Calculated properties

compound & symmetry & method & result & measured \\
\hline
Mg2Bi2O7 & C2/m, monoclinic & r2SCAN & mass per unit volume 5.921 g cm⁻³; mean nearest-neighbor separation 2.010 Å; lattice parameter a 6.804 Å; unit-cell edge length b 9.139 Å; lattice constant c 5.334 Å; cell angle beta (conventional cell) 101.9 deg & - \\
Ti4Cu3Hg & I4/mmm, tetragonal & r2SCAN & mass per unit volume 8.006 g cm⁻³; mean nearest-neighbor separation 2.745 Å; lattice parameter a 5.490 Å; lattice constant c 8.020 Å; average bond length from Hg to its 12 closest atoms 2.775 Å; average bond length from Cu to its 12 closest atoms 2.775 Å & - \\
HgMoO4 (mercury(II) molybdate) & C2/c, monoclinic & r2SCAN & mass per unit volume 7.241 g cm⁻³; mean nearest-neighbor separation 1.845 Å; unit-cell edge length b 6.136 Å; lattice constant c 5.139 Å; cell angle beta (conventional cell) 111.6 deg; average bond length from Mo to its 4 closest atoms 1.828 Å & a = 11.282, b = 6.055, c = 5.154 Å (structure determination, on the paper's own axes) \\
ordered Cd0.4Zn0.6S & I-4m2, tetragonal & r2SCAN & mass per unit volume 4.439 g cm⁻³; mean nearest-neighbor separation 2.385 Å; lattice parameter a 3.924 Å; lattice constant c 28.25 Å; average nearest-neighbor distance at the 4-coordinate S site 2.420 Å & - \\
HfAu2Mg & P4/mmm, tetragonal & r2SCAN & mass per unit volume 13.43 g cm⁻³; mean nearest-neighbor separation 2.876 Å; lattice parameter a 3.224 Å; lattice constant c 7.098 Å; average nearest-neighbor distance at the 12-coordinate Mg site 2.983 Å & - \\
Sc2InSbTe6 & Cm & r²SCAN+D3(BJ) & mass per unit volume 5.788 g cm⁻³; mean nearest-neighbor separation 2.891 Å; lattice parameter a 20.69 Å; unit-cell edge length b 4.156 Å; lattice constant c 7.363 Å; cell angle beta (conventional cell) 98.39 deg & - \\
K3MgCuBiO6 & C2, monoclinic & HSE06 & mass per unit volume 5.179 g cm⁻³; mean nearest-neighbor separation 2.210 Å; lattice parameter a 5.464 Å; unit-cell edge length b 9.875 Å; lattice constant c 6.299 Å; cell angle beta (conventional cell) 105.7 deg & - \\
Zr2SiGeO8 & I-4m2 & r2SCAN & mass per unit volume 4.994 g cm⁻³; mean nearest-neighbor separation 1.760 Å; lattice parameter a 6.675 Å; lattice constant c 6.137 Å; average bond length from Si to its 4 closest atoms 1.633 Å; average bond length from Ge to its 4 closest atoms 1.737 Å & - \\
Ag2CuGeS4 & I-4, tetragonal & r2SCAN & mass per unit volume 4.803 g cm⁻³; mean nearest-neighbor separation 2.315 Å; lattice parameter a 5.635 Å; lattice constant c 10.45 Å; average nearest-neighbor distance at the 4-coordinate Cu site 2.271 Å & - \\
TiZr5N6 & P4/mmm, tetragonal & PBEsol & mass per unit volume 7.111 g cm⁻³; mean nearest-neighbor separation 2.209 Å; lattice parameter a 3.187 Å; lattice constant c 13.52 Å; average nearest-neighbor distance at the 6-coordinate Ti site 2.224 Å & - \\
Zn2SeTe & I-42d & r2SCAN & mass per unit volume 5.487 g cm⁻³; mean nearest-neighbor separation 2.512 Å; lattice parameter a 5.890 Å; lattice constant c 11.77 Å; average nearest-neighbor distance at the 4-coordinate Zn site 2.552 Å & - \\
Rb2NaInI3Cl & Pm & HSE06 & mass per unit volume 3.547 g cm⁻³; mean nearest-neighbor separation 3.246 Å; lattice parameter a 8.447 Å; unit-cell edge length b 4.897 Å; lattice constant c 8.626 Å; cell angle beta (conventional cell) 108.0 deg & - \\
Pt2CuIn & Cmmm, orthorhombic & PBEsol & mass per unit volume 15.46 g cm⁻³; mean nearest-neighbor separation 2.746 Å; lattice parameter a 5.671 Å; unit-cell edge length b 7.362 Å; lattice constant c 2.926 Å; average nearest-neighbor distance at the 12-coordinate In site 2.791 Å & - \\
NbRh3Ge2 & P4/mmm & r2SCAN & mass per unit volume 10.43 g cm⁻³; mean nearest-neighbor separation 2.605 Å; lattice parameter a 2.941 Å; lattice constant c 10.07 Å; average nearest-neighbor distance at the 8-coordinate Ge site 2.580 Å & - \\
NaLaSeS & C2/m & r2SCAN & mass per unit volume 4.192 g cm⁻³; mean nearest-neighbor separation 2.963 Å; lattice parameter a 13.76 Å; unit-cell edge length b 4.294 Å; lattice constant c 7.441 Å; cell angle beta (conventional cell) 100.4 deg & - \\
KMgTeI & P3m1, trigonal & r2SCAN & mass per unit volume 3.455 g cm⁻³; mean nearest-neighbor separation 2.937 Å; lattice parameter a 4.610 Å; lattice constant c 8.302 Å; average nearest-neighbor distance at the 6-coordinate K site 3.509 Å & - \\
ZrTi2O & Cmmm, orthorhombic & r2SCAN & mass per unit volume 5.692 g cm⁻³; mean nearest-neighbor separation 2.145 Å; lattice parameter a 4.665 Å; unit-cell edge length b 8.399 Å; lattice constant c 3.023 Å; average nearest-neighbor distance at the 2-coordinate Zr site 2.332 Å & - \\
RbIrTe2 & P-3m1, trigonal & r2SCAN & mass per unit volume 7.456 g cm⁻³; mean nearest-neighbor separation 2.937 Å; lattice parameter a 4.125 Å; lattice constant c 8.055 Å; average nearest-neighbor distance at the 8-coordinate Rb site 3.732 Å & - \\
TiPtPd2 & Cmcm, orthorhombic & r2SCAN & mass per unit volume 12.73 g cm⁻³; mean nearest-neighbor separation 2.723 Å; lattice parameter a 5.506 Å; unit-cell edge length b 9.641 Å; lattice constant c 4.480 Å; average nearest-neighbor distance at the 12-coordinate Pd site 2.762 Å & - \\
Pb3MoO6 & R-3, rhombohedral & HSE06 & mass per unit volume 8.188 g cm⁻³; mean nearest-neighbor separation 2.040 Å; lattice parameter a 10.25 Å; lattice constant c 10.88 Å; average nearest-neighbor distance at the 6-coordinate Pb site 2.565 Å & - \\
TaNi3 & Pm-3n & r2SCAN & mass per unit volume 12.11 g cm⁻³; mean nearest-neighbor separation 2.373 Å; lattice parameter a 4.609 Å; average nearest-neighbor distance at the 12-coordinate Ta site 2.577 Å & - \\
Sr2IrPtCN & F222, orthorhombic & r2SCAN & mass per unit volume 8.463 g cm⁻³; mean nearest-neighbor separation 2.158 Å; lattice parameter a 7.628 Å; unit-cell edge length b 7.633 Å; lattice constant c 15.87 Å; average bond length from N to its 2 closest atoms 1.948 Å & - \\
CaHOBr & P63mc & HSE06 & mass per unit volume 3.233 g cm⁻³; mean nearest-neighbor separation 1.778 Å; lattice parameter a 3.931 Å; lattice constant c 10.52 Å; average nearest-neighbor distance at the 3-coordinate Ca site 2.357 Å & - \\
Mg4LiAg2 & R-3m & r2SCAN & mass per unit volume 3.787 g cm⁻³; mean nearest-neighbor separation 2.785 Å; lattice parameter a 4.694 Å; lattice constant c 22.05 Å; average nearest-neighbor distance at the 14-coordinate Li site 3.042 Å & - \\
Sr2HfS4 & I4/mmm, tetragonal & PBEsol & mass per unit volume 4.556 g cm⁻³; mean nearest-neighbor separation 2.573 Å; lattice parameter a 4.851 Å; lattice constant c 14.93 Å; average nearest-neighbor distance at the 9-coordinate Sr site 3.278 Å & - \\
Hg3S2Te & P3m1 & r2SCAN & mass per unit volume 7.562 g cm⁻³; mean nearest-neighbor separation 2.603 Å; lattice parameter a 4.340 Å; lattice constant c 10.68 Å; average nearest-neighbor distance at the 4-coordinate Hg site 2.667 Å & - \\
MgSc2Te4 & R-3m, rhombohedral & HSE06+D3 & mass per unit volume 5.117 g cm⁻³; mean nearest-neighbor separation 2.871 Å; lattice parameter a 4.137 Å; lattice constant c 41.03 Å; average nearest-neighbor distance at the 6-coordinate Sc site 2.943 Å & - \\
Ra4Sr2Se5S & C2/m, monoclinic & PBEsol & mass per unit volume 5.955 g cm⁻³; mean nearest-neighbor separation 3.184 Å; lattice parameter a 8.029 Å; unit-cell edge length b 13.89 Å; lattice constant c 8.028 Å; cell angle beta (conventional cell) 110.2 deg & - \\
MgF2 & Pa-3 & r2SCAN & mass per unit volume 3.479 g cm⁻³; mean nearest-neighbor separation 2.009 Å; lattice parameter a 4.918 Å; minimum nearest-neighbour distance for Mg 2.009 Å & MgF2 (tetragonal, P42/mnm): density 3.13 g/cm³ \\
ReNiB2 & Amm2, orthorhombic & r2SCAN & mass per unit volume 12.23 g cm⁻³; mean nearest-neighbor separation 2.030 Å; lattice parameter a 3.085 Å; unit-cell edge length b 3.047 Å; lattice constant c 7.696 Å; average nearest-neighbor distance at the 6-coordinate Ni site 2.211 Å & - \\
NaNO3 (sodium nitrate) & Pmmn, orthorhombic & HSE06 & mass per unit volume 2.284 g cm⁻³; mean nearest-neighbor separation 1.499 Å; lattice parameter a 4.899 Å; unit-cell edge length b 5.561 Å; lattice constant c 4.537 Å; average nearest-neighbor distance at the 16-coordinate Na site 3.010 Å & NaNO3 (nitratine, R-3c): density 2.25 g/cm³ (specific gravity) \\
Rb2NaCdF6 & Fm-3m, cubic & r2SCAN & mass per unit volume 4.242 g cm⁻³; mean nearest-neighbor separation 2.324 Å; lattice parameter a 8.699 Å; average nearest-neighbor distance at the 6-coordinate Cd site 2.124 Å & - \\